Calculated properties

Hg2Zn3S2Te3 in R3m (+4.5% shear strain between [1-100] and [11-20]) was studied in r²SCAN+SOC, where its calculated band gap equals 0.00 eV.
BeSe in P4_2/mnm (-2% uniaxial strain along [001]) was studied in SCAN, where its calculated band gap equals 3.27 eV. In the lab, unstrained BeSe (F-43m) shows a band gap of 4.2 eV.
orthorhombic NiGe (-3% biaxial strain in the (001) plane) was studied in rMS-RPBEl, where its calculated band gap equals 0.00 eV.
TiTeSe in Cm was studied in MVS, where its calculated band gap equals 0.00 eV.
Li3ReO4 in I-42m was studied in evGW0@r²SCAN, where its calculated band gap equals 3.02 eV.
Within HSE06, K2NiF4-type Rb2MnF4 (remark: doubtful: two programs disagree under PBEsol) is found to have a calculated band gap of 4.86 eV.
Within HSE06, HgMn3SeTe3 in P3m1 (on the lattice of HgZn3SeTe3) is found to have a calculated band gap of 1.04 eV.
Within sX-LDA, Ge5Si2C in Cmm2 (at 16 GPa) is found to have a calculated band gap of 0.00 eV.
Mg2SnO4 in Pbam (on the lattice of Cd2SnO4) was studied in LDA, where its calculated band gap equals 1.89 eV.
Within PBEsol, CuZn2BS4 in I-4 is found to have a calculated band gap of 1.88 eV.
Within TASK, ordered Ca2NCl0.5I0.5 in P-6m2 (-3% uniaxial strain along [11-20], other dimensions held) is found to have a calculated band gap of 3.42 eV.
Within GW (G₀W₀@HSE06), BeCd3S4 in I-42m (on the lattice of BeCd3Se4) is found to have a calculated band gap of 2.63 eV.
ordered Mg0.25Zn0.75O in I-42m (-0.5% uniaxial strain along [100]) was studied in HSE06, where its calculated band gap equals 3.04 eV. Experimentally, Mg0.25Zn0.75O (alloy, P63mc) has a band gap of 3.83 eV (film, optical absorption).
Within WC, Na2InSbI6 in R3 is found to have a calculated band gap of 1.40 eV.
LaCoO3 in R-3c was studied in LDA, where its calculated band gap equals 0.00 eV. Measurements on LaCoO3 (R-3c) find a band gap of 0.3 eV (at an unstated temperature, by optical conductivity).
Within evGW@r²SCAN, CuPN2 in I-42d is found to have a calculated band gap of 3.18 eV.
LiO in P-6m2 (+4.5% shear strain between [0001] and [11-20]) was studied in r²SCAN0, where its calculated band gap equals 5.30 eV. Experimentally, unstrained LiO (P63/mmc) has an optical gap of 3.0 eV (powder, 295 K, UV/Vis diffuse reflectance).
BaPbCdO2Br2 in Cm was studied in HSE06, where its calculated band gap equals 3.79 eV.
RbGaF3 in P-1 was studied in DD-RSH-CAM, where its calculated band gap equals 9.06 eV.
SnO2 in Pnma (on the lattice of PbO2) was studied in HSE06, where its calculated band gap equals 1.86 eV. When unstrained SnO2 (tetragonal) is measured, the band gap is 3.6 eV (bulk value).
Hf2Ti4CN5 in P3m1 was studied in HISS+SOC, where its calculated band gap equals 0.00 eV.
Within DD-r²SCANH, antifluorite Mg2C (+1.5% biaxial strain in the (001) plane) is found to have a calculated band gap of 1.61 eV.
Within DD-r²SCANH, FrTl2NbSe2S2 in Fmm2 is found to have a calculated band gap of 3.00 eV.
MgO in Fm-3m (-0.8% uniaxial strain along [110]) was studied in GW (G₀W₀@r²SCAN), where its calculated band gap equals 7.79 eV. When unstrained MgO (Fm-3m) is measured, the band gap is 7.8 eV.
Fe3GaAl2 in P4/mmm was studied in AM05 (remark: doubtful: the cell isn't fully relaxed), where its calculated band gap equals 0.00 eV.
RaAu2I6 in I4/mmm was studied in PBEsol, where its calculated band gap equals 0.00 eV.
Within HSEsol+SOC, InAuNiSn in P3m1 (+1.5% biaxial strain in the (11-20) plane, other dimensions held) is found to have a calculated band gap of 0.00 eV.
Within PBEsol, CdAu2Al in P4/mmm is found to have a calculated band gap of 0.00 eV.
Within WC, Nb11Fe in Immm is found to have a calculated band gap of 0.00 eV.
BaInGaTe4 in P-42m was studied in Hartree-Fock, where its calculated band gap equals 6.47 eV.
ordered Al0.75In0.25P0.25As0.25Sb0.5 in Cm was studied in HSE06, where its calculated band gap equals 0.62 eV.
Within HSE06, BaAu2GaIn in F222 is found to have a calculated band gap of 0.00 eV.